Simulation summary

* cadmium zinc sulfide (CdZn₂S₃) (I4̄m2), ε_biax = -1.5% in the (001) plane: PET-MAD-S 1.6 (machine-learned potential) volume 21.1 Å³/atom
* ScTi5 (P-62m): TM volume 18.1 Å³/atom
* zinc titanium nitride (ZnTiN₂) (I4̄2d): DFT-PBEsol volume 11.8 Å³/atom
* beryllium zinc selenide (Be₄ZnSe₅) (R3m): DFT (r2SCAN) volume 18.3 Å³/atom
* strontium bismuth arsenide (Sr₄BiAs) (Cmcm): OFR2 volume 35.1 Å³/atom
* HfZr3S2Se4Te2 (Cm): HSE06+D3(BJ) volume 24.6 Å³/atom
* actinium rhodium hydride (AcRhH₆) (R3̄m), ε_biax = -1% in the (0001) plane: hybrid DFT (HSE06) volume 9.9 Å³/atom
* YScZnIn (F-43m): DFT (r2SCAN) volume 22.6 Å³/atom
* MgCu2SnSe4 (I-4): DFT-PBEsol volume 23.6 Å³/atom
* barium rhodium antimonide (BaRh₂Sb) (R3̄m): hybrid DFT (HSE06) volume 24.4 Å³/atom
* Ga4NPSbAs (I-4): PET-OMat-S (machine-learned potential) volume 20.5 Å³/atom
* cesium sodium lanthanum iodide (CsNa₂LaI₆) (R3): PET-OMat-S (machine-learned potential) volume 47.5 Å³/atom
* Mo-Pd compound MoPd₂ (Immm): PET-MAD-S 1.6 (machine-learned potential) volume 14.8 Å³/atom
* lanthanum indium copper oxide (LaInCu₂O₄) (P2/m): PET-OMAD-S (machine-learned potential) volume 15.7 Å³/atom
* Mg-Sc-Zr compound MgScZr₂ (P4mm): MS0 volume 23.4 Å³/atom
* cesium copper bismuth chloride (CsCu₂BiCl₆) (R3̄), uniaxially strained by -1% along [0001]: DFT (r2SCAN) volume 33.2 Å³/atom
* Pt-Ni-Zn compound Pt₂NiZn (Cmmm): hybrid DFT (HSE06) volume 13.5 Å³/atom
* V-Fe-Ir-Ni compound VFeIrNi (P1̄): SevenNet-l3i5 (machine-learned potential) volume 12.3 Å³/atom
* cobalt gallium boride (Co₃Ga₂B₂) (Cmmm): hybrid DFT (HSE06) volume 9.6 Å³/atom
* AgAlSeS (I2₁2₁2₁): r2SCANh+SOC volume 22.8 Å³/atom
* half-Heusler MgAuSn (F-43m): hybrid DFT (HSE06) volume 22.3 Å³/atom [measured: volume = 21.95 Å³/atom (diffraction)]
* Mo-Al compound Mo₃Al₅ (Fmm2): SCAN volume 15.3 Å³/atom
* ordered Mg₀.₅Zn₀.₂₅Cd₀.₂₅Te (Pm), ε_biax = -2.4% in the (001) plane: DFT (r2SCAN) volume 32.0 Å³/atom
* V3Li (Cmmm): hybrid DFT (HSE06) volume 13.7 Å³/atom